DFT results

Experimentally, Mg3P2 (Ia-3) has a density of 2.02 g/cm³. We ran r2SCAN on Mg3P2 in Pn-3m and found that its volumetric mass density is 2.09 g/cm³, its decomposition energy (negative if stable) is 197 meV/atom and its cohesive energy is 3.01 eV per atom.

We ran r2SCAN on SrGa2Al3TaO11 in P63mc and found that its shear modulus is 73.8 GPa and its Young's modulus is 193 GPa.

We ran r²SCAN, an upper bound on LiSbO3 in R3c and found that its polar well depth is 12.2 meV/atom and its polarisation reversal barrier is 12.2 meV/atom.

In experiments on MoTe2 (P21/m), the density is 7.67 g/cm³ (β, monoclinic). We ran vdW-DF3-opt2 on 1T'-MoTe2 and found that its volumetric mass density is 7.66 g/cm³, its decomposition energy (negative if stable) is 13 meV/atom and its DOS(E_F) is 0.31 per eV per atom.

We ran r²SCAN+U, with HSE06's ε∞ on CoSnTa2O8 in C2/c and found that its highest phonon frequency at Γ with the non-analytical term correction is 837 cm⁻¹ and its static birefringence is 0.82.

We ran r2SCAN on BeP2N4 in P2_1/m and found that its formation enthalpy is -0.69 eV per atom.

We ran r2SCAN on Al3O3(PO4) in R3m (remark: without LO-TO splitting) and found that its ω_max(Γ) is 1193 cm⁻¹.

When K3Nb3O6(BO3)2 in P31m is calculated with r2SCAN, the magnetization M is 0.00 μB per atom.

When YSc2Al9 in P4/mmm is calculated with r2SCAN, the volumetric mass density is 3.29 g/cm³, the decomposition energy (negative if stable) is 16 meV/atom, the cohesive energy is 4.17 eV per atom and the DOS(E_F) is 0.29 per eV per atom.

We ran the bands' velocities (r²SCAN, with PBEsol's spin-orbit correction) on Pd5Zn5Sb in P3m1 (spin-orbit: if heavy) and found that its r2SCAN plasma frequency is 5.08 eV.

When Bi2WO6 in Pbcn is calculated with r²SCAN, without spin-orbit coupling, at 300 K, the electron DOS mass is 3.75 m₀ and the hole DOS mass is 5.92 m₀.

When CaTmS2 in Fd-3m is calculated with r2SCAN, the smallest principal value of ħω_p is 4.63 eV, the second-largest principal plasma energy ħω_p as a fraction of the largest is 1, the integrated solar absorptance A_sol of an optically flat surface is 42 %, the daylight transmittance at a film thickness of 200 nm is 7 %, the localised surface plasmon Q factor (−ε_1/ε_2) for 555 nm light is 0.15 and the reflectance at 555 nm is 21 %.

We ran r2SCAN on wolframite-type ScNbO4(010) surface and found that its γ_surf is 0.96 J m⁻².

We ran r²SCANh on Li2Cu7V3Te12 in Cmm2 and found that its magnetization M is 0.00 μB per atom.

We ran HSE06 on Cu2MgIn2S5 in Cm and found that its calculated energy band gap is 1.26 eV.

We ran HSE06 on Rb2MgH4 in I4/mmm and found that its calculated smallest valence-to-conduction band separation at the same k-point is 4.64 eV, its volumetric mass density is 2.71 g/cm³ and its decomposition energy (negative if stable) is -7 meV/atom.

We ran r2SCAN on LiGa2Al(210) surface in P4/mmm and found that its electron work function is 3.77 eV.

We ran r²SCAN+rVV10 on NaLaO2 in I4_1/amd and found that its shear modulus is 34 GPa and its Young's modulus is 91 GPa.

In experiments on ReSi2 (phase not stated), the optical gap is 0.2 eV (298 K, optical reflectivity). We ran r2SCAN on MoSi2-type ReSi2 and found that its calculated energy band gap is 0.00 eV.

When Be2GeSiN4 in Pc is calculated with Boltzmann equation in r²SCAN, the fraction of the phonon thermal conductivity carried by interband tunneling at 300 K (r2SCAN BTE) is 0.00 %, the max/min LTC anisotropy at 300 K (DFT-r2SCAN + BTE) is 1.04, the lattice thermal conductivity along the least conductive direction at 300 K (BTE, r2SCAN) is 74.15 W/mK, the average relative linewidth ⟨Γ/ω⟩ at 300 K from the r2SCAN phonon Boltzmann equation is 0.20 % and the directionally averaged lattice contribution to the thermal conductivity at 300 K (DFT, r2SCAN) is 75.2 W/mK.

When Pd4Si in Cmmm is calculated with r2SCAN, the calculated energy band gap is 0.00 eV.

When the (10-2) surface of CdZn3Se4 in P21 is calculated with r²SCAN+rVV10, the γ_surf is 0.49 J m⁻².

When Ba4Bi2O in I4mm is calculated with r²SCAN+rVV10, the volumetric mass density is 6.29 g/cm³, the decomposition energy (negative if stable) is -60 meV/atom and the cohesive energy is 4.14 eV per atom.

When Ta4C3S2 in R3m is calculated with r2SCAN, the V/N is 13.9 Å³ per atom.

We ran Boltzmann equation in PET-MAD, on a structure that the potential relaxed and DFT didn't on K3Sc2As3O12 in Ia-3d (temperature: 300) and found that its off-diagonal fraction κ_OD/κ_L at 300 K (phonon Boltzmann transport, MLFF) is 18.23 %, its MLIP-BTE ratio of four-phonon to total scattering for heat-conducting modes at T = 300 K is 3.7 %, its phonon mean free path at 50% cumulative lattice thermal conductivity at 300 K (BTE, machine-learning potential) is 43.9 nm, its lattice thermal conductivity κ_a at 300 K (Boltzmann transport, ML potential) is 4.60 W/mK, its bb component of the lattice thermal conductivity tensor at 300 K (BTE with MLIP force constants) is 4.60 W/mK and its lattice thermal conductivity κ_L in the c direction at 300 K from the phonon BTE with a machine learning interatomic potential is 4.60 W/mK.

We ran the Boltzmann equation for a metal (r²SCAN, scaled by Ziman's formula, with PBEsol's spin-orbit correction) on C49 HfSi2 in Cmcm (spin-orbit: if heavy) and found that its ρ_ph(77 K) from Ziman's formula (r2SCAN, with any SOC correction) is 1.93 micro-ohm cm.

We ran r2SCAN on Pr(SH)2Br in P2_1/m and found that its volumetric mass density is 3.94 g/cm³ and its decomposition energy (negative if stable) is -21 meV/atom.

When Na3Li3Al2F12 in Ia-3d (temperature: 300) is calculated with Boltzmann equation in PET-MAD, on a structure that the potential relaxed and DFT didn't, the average phonon thermal conductivity at 300 K from Boltzmann transport with an ML potential is 2.27 W/mK, the BTE-calculated κ_latt in the direction of easiest heat flow at 300 K (ML interatomic potential) is 2.27 W/mK, the LTC in the most thermally resistive direction at 300 K from the phonon Boltzmann equation with MLIP force constants is 2.27 W/mK, the κ_L,max/κ_L,min at 300 K (MLIP, BTE) is 1.00, the isotropic average of κ_l at 300 K in the absence of isotopic disorder (MLFF-based Boltzmann transport calculation) is 2.28 W/mK and the MLIP-BTE average phonon linewidth normalized by frequency at 300 K is 3.96 %.

We ran DD-r²SCANH with spin-orbit coupling on pyrochlore Y2Hf2O7 in Fd-3m and found that its DD-r2SCANH minimum direct gap minus fundamental gap is 0.00 eV.

We ran r2SCAN on KTaSb2O6 in Pa-3 and found that its formation enthalpy is -2.12 eV per atom.

As measured, CuO (C2/c) has a volume of 10.13 Å³/atom (diffraction). When CuO in Pm-3m is calculated with r²SCAN+U, the V/N is 9.9 Å³ per atom.

We ran DD-RSH-CAM on CaMg2P2 in P-3m1 and found that its calculated energy band gap is 2.35 eV.